* Mn2AlCr3S8 (R-3m): r2SCAN K0 89 GPa
* AsNiRh (P4/nmm): r2SCAN K0 208 GPa
* MoW6 (R-3): r2SCAN K0 313 GPa
* ScVO4 (Cmcm): r2SCAN K0 91 GPa [observed: ScVO4 (zircon, I41/amd): bulk modulus = 178 GPa (300 K, high-pressure powder XRD)]
* Hg2ZnTe3 (Imm2): r2SCAN+rVV10 K0 46 GPa
* As2Mg5O10 (P-1): r2SCAN+U K0 63 GPa
* S4SiSr2 (P2_1/m): r2SCAN+rVV10 K0 42 GPa
* Ag5BaLa4 (P4/mmm): r2SCAN K0 47 GPa